Simulation summary

1. MgNi$_{3}$B$_{2}$ (P6$_{4}$22, No. 181): PBE volume 10 Å³/atom
2. SrTiO$_{3}$ (Amm2, No. 38): HSE06 calculated band gap 3.4 eV [measured: SrTiO3 (Pm-3m): band gap 3.24 eV (powder, diffuse reflectance)]
3. rhombohedral graphite (C): LDA (remark: doubtful: the gap is so narrow that the bands may be crossed or inverted) calculated smallest direct gap 0.022 eV [measured: C (diamond, Fd-3m): smallest direct gap 7.3 eV (Γ25'v to Γ15c)]
4. ScInN2 (P-3m1): LDA hole mass (harmonic mean over directions) 0.399 m_e
5. CoNi$_{3}$Ge$_{2}$Si$_{2}$ (Pm, No. 6): rSCAN (remark: doubtful: it includes the strain energy of another functional's geometry) formation energy -0.3 eV/atom
6. Zr3Al (Pm-3n), on the lattice of Nb3Al: r²SCAN shear modulus (Hill average) 74.57 GPa, Young's modulus (Hill average) 198.6 GPa, elastic constant C11 333.0 GPa, elastic constant C12 128.2 GPa, elastic constant C44 60.18 GPa, Poisson's ratio (Hill average) 0.332 [measured: unstrained Zr3Al (L1_2, Pm-3m): Young's modulus 135 GPa]
7. zinc blende Si$_{0.5}$Ge$_{0.5}$, +3.6% biaxial strain in the (110) plane, other dimensions held: PBEsol energy relative to the unstrained cell 32.14 meV/atom, mean in-plane stress, positive in tension 6.290 GPa
8. ordered Mg$_{0.75}$Zn$_{0.25}$O (P4/mmm, No. 123), -4.5% uniaxial strain along [001]: LDA lattice constant a 2.998 Å, lattice constant c 7.974 Å, density 4.687 g/cm³, mean distance to the nearest neighbour 1.987 Å, shortest distance from Mg to its first shell of neighbours 1.978 Å, longest distance from Mg to its first shell of neighbours 2.120 Å